wurtzite-derived Mg2PN3; DFT-HSE06; computed min. direct gap 5.80 eV
Se2 Si1 (I41/a); DFT-HSE06; computed min. direct gap 3.49 eV; computed fundamental gap including spin–orbit effects 3.31 eV [measured: Se2 Si1 (phase not stated): band gap 2.4 eV]
B2 C1 P2 Si1 (Cmc21); HSE06+D3; computed min. direct gap 1.85 eV; crystallographic density Dx 3.15 g/cm3; decomposition energy (negative if stable) 181 meV/atom
Al1 As4 Li1 Si2 (Pc); DFT-HSE06; computed min. direct gap 1.85 eV; computed fundamental gap including spin–orbit effects 1.67 eV
Cs1 I5 Th2 (P-1); DFT-HSE06; computed min. direct gap 0.67 eV
CuGaCl4 (P-42c); DFT-HSE06; computed min. direct gap 3.83 eV; crystallographic density Dx 2.81 g/cm3; decomposition energy (negative if stable) -43 meV/atom
La2Se3 (Pnma); HSE06+D3; computed min. direct gap 1.18 eV; computed fundamental gap including spin–orbit effects 1.03 eV; crystallographic density Dx 6.40 g/cm3 [measured: La2Se3 (I-43d): band gap 2.3 eV, density 6.32 g/cm³]
Au1 Ca2 Sb1 (Fm-3m); DFT-HSE06; computed min. direct gap 0.35 eV; computed fundamental gap including spin–orbit effects 0.10 eV
beta-Zn(OH)Cl; DFT-HSE06; computed min. direct gap 5.34 eV
As2 Ir2 Sr1 (P3221); r²SCANh; computed min. direct gap 0.60 eV; computed fundamental gap including spin–orbit effects 0.47 eV; crystallographic density Dx 10.09 g/cm3; decomposition energy (negative if stable) -36 meV/atom
In2 O7 Sb1 Y1 (Cmcm); DFT-HSE06; computed min. direct gap 3.42 eV; computed fundamental gap including spin–orbit effects 3.32 eV
Sr5PbB2N4 (I4/mmm); r²SCAN+rVV10; computed min. direct gap 0.19 eV
LiPa2TaO8 (C2221); DFT-r2SCAN; computed min. direct gap 3.46 eV
Li2ZrO3 (Fddd); PBE0; computed min. direct gap 6.72 eV; computed fundamental gap including spin–orbit effects 6.72 eV; crystallographic density Dx 4.06 g/cm3; decomposition energy (negative if stable) 41 meV/atom [measured: Li2ZrO3 (C2/c): smallest direct gap 5.5 eV (powder, UV-vis diffuse reflectance), density 4.15 g/cm³]
Bi2 O5 Si1 (Cmc21); DFT-HSE06; computed min. direct gap 4.02 eV; computed fundamental gap including spin–orbit effects 3.69 eV
C1 Mg1 N1 Re1 (P63mc); r²SCAN+rVV10; computed min. direct gap 1.68 eV
MgAgAs-type HoPdSb; r²SCANh (remark: 4f levels left out); computed min. direct gap 1.44 eV; computed fundamental gap including spin–orbit effects 0.53 eV
Ba1 K2 O4 (C2/m); DFT-HSE06; computed min. direct gap 4.06 eV; computed fundamental gap including spin–orbit effects 3.97 eV; crystallographic density Dx 3.67 g/cm3; decomposition energy (negative if stable) 21 meV/atom
NbFeSb half-Heusler; DFT-r2SCAN; computed min. direct gap 1.39 eV
In2 O9 Sc4 (P-3c1); DFT-HSE06; computed min. direct gap 5.43 eV
KBa2Nb2MoO9 (P-3m1); r²SCANh; computed min. direct gap 1.43 eV; computed fundamental gap including spin–orbit effects 1.09 eV; crystallographic density Dx 6.13 g/cm3; decomposition energy (negative if stable) -21 meV/atom
hexagonal La2O2S (P-3m1); DFT-HSE06; computed min. direct gap 4.42 eV; computed fundamental gap including spin–orbit effects 4.06 eV
Hg2(OH)F3·H2O (P21/m); DFT-HSE06; computed min. direct gap 3.42 eV; computed fundamental gap including spin–orbit effects 3.28 eV
Ac4 Ga2 N5 P1 (C2/c); DFT-HSE06; computed min. direct gap 2.08 eV; computed fundamental gap including spin–orbit effects 1.82 eV